Calculated properties

[rev-vdW-DF2] HfNb4Se7Te3 (P3m1): N(E) within ~0.4 eV of EF = 0.518 states/eV per atom
[DFT-r2SCAN] InB5P3Sb3 (P3m1): N(E) within ~0.4 eV of EF = 0.137 states/eV per atom
[DFT-HSE06] rhombohedral In₆AlP₃As₄ (R3m): N(E) within ~0.4 eV of EF = 0.335 states/eV per atom
[DFT-PBEsol] orthorhombic Sr₃MnFeO₇ (Cmcm) (remark: not the ground state): N(E) within ~0.4 eV of EF = 0.251 states/eV per atom, spin polarization around the Fermi energy = -9.55 %, GH = 80.11 GPa, Hill-averaged Young's modulus = 201.0 GPa, maximum site-projected spin moment = 2.658 Bohr magnetons, relative energy vs. I4mm ordering = 5.704 meV atom⁻¹
[SOGGA] tetragonal BaSrCaFeS₆ (P4₂/mmc): N(E) within ~0.4 eV of EF = 0.755 states/eV per atom, spin polarization around the Fermi energy = -39.73 %, maximum site-projected spin moment = 1.923 Bohr magnetons
[OFR2] trigonal NaPdAu₃C₆N₆ (P312), under 16 GPa (remark: doubtful: the average over energy may be far from the value at the Fermi level itself, and can even change the other way): N(E) within ~0.4 eV of EF = 0.334 states/eV per atom
[MS-PBEl] monoclinic CrPt₅ (Pm), +2.4% [010] uniaxial strain, lateral dimensions fixed: N(E) within ~0.4 eV of EF = 1.085 states/eV per atom, maximum site-projected spin moment = 2.921 Bohr magnetons
[WC] orthorhombic ScAuSn (Pnma): N(E) within ~0.4 eV of EF = 0.590 states/eV per atom
[rev-vdW-DF2] trigonal GeSi₁₀C₅ (P3m1): N(E) within ~0.4 eV of EF = 0.197 states/eV per atom
[DFT-PBEsol] L10 NiFe (remark: not the ground state): N(E) within ~0.4 eV of EF = 1.260 states/eV per atom, maximum site-projected spin moment = 2.345 Bohr magnetons, spin-orbit-induced magnetic anisotropy energy (positive for an easy axis) = -0.013 meV atom⁻¹, MCA energy density (+ easy axis, − easy plane) = -0.194 MJ/m³, orbital magnetic moment of the most magnetic element = 0.075 Bohr magnetons; vs observed: NiFe (L1_0, P4/mmm): magnetic anisotropy constant 1.3 MJ/m³ (298 K); NiFe (alloy, Fm-3m): ordered moment 2.6 μB (for Fe, neutron diffuse scattering)
[GAM] tetragonal FeNi₉Zn₂ (P4/mmm): N(E) within ~0.4 eV of EF = 1.016 states/eV per atom, spin polarization around the Fermi energy = -56.65 %, maximum site-projected spin moment = 2.990 Bohr magnetons
[DFT-r2SCAN] cubic PbMoO₃: N(E) within ~0.4 eV of EF = 0.424 states/eV per atom
[rMS-RPBEl] orthorhombic Sn₂GeC₅ (Imm2): N(E) within ~0.4 eV of EF = 0.245 states/eV per atom
[DFT-PBEsol] tetragonal Ta₂RhAuCo₂Cd₂ (P-4m2), biaxially strained by +3% in the (110) plane, cell otherwise fixed: N(E) within ~0.4 eV of EF = 0.674 states/eV per atom, spin polarization around the Fermi energy = -1.16 %, maximum site-projected spin moment = 1.131 Bohr magnetons, strain-induced change in total energy = 34.66 meV atom⁻¹, average in-plane stress (σxx + σyy)/2 (tensile > 0) = 11.55 GPa
[DFT-r2SCAN] rhombohedral V₂Ta₃Nb₂C₇ (R3m), under uniaxial strain of +2.4% in the [0001] direction: N(E) within ~0.4 eV of EF = 0.401 states/eV per atom, strain-induced change in total energy = 8.578 meV atom⁻¹, uniaxial stress (tension positive) = 10.68 GPa
[BLYP] Ta2RuPt (Cmmm): N(E) within ~0.4 eV of EF = 0.609 states/eV per atom
[TM] trigonal Ti₄ZrSe₁₀ (P-3m1): N(E) within ~0.4 eV of EF = 0.328 states/eV per atom
[vdW-DF-cx] YLu5Ru4Ni2 (I4/mmm): N(E) within ~0.4 eV of EF = 0.567 states/eV per atom
[DFT-r2SCAN] orthorhombic MoRu₄Al₃ (Pmmm): N(E) within ~0.4 eV of EF = 0.343 states/eV per atom
[DFT-r2SCAN] Ag3AsO4 (P-43n), at 4 GPa: N(E) within ~0.4 eV of EF = 0.250 states/eV per atom
[SOGGA] orthorhombic Ti₃NbC₃ (Cmcm): N(E) within ~0.4 eV of EF = 0.373 states/eV per atom
[rev-vdW-DF2] triclinic CaLa₃Pt₂Si₂ (P-1): N(E) within ~0.4 eV of EF = 0.747 states/eV per atom
[BLYP] In5CuSe6S2 (R3m): N(E) within ~0.4 eV of EF = 0.277 states/eV per atom
[DFT-r2SCAN] monoclinic Hf₆CN₅ (C2/m), under uniaxial strain of -2.4% in the [010] direction: N(E) within ~0.4 eV of EF = 0.249 states/eV per atom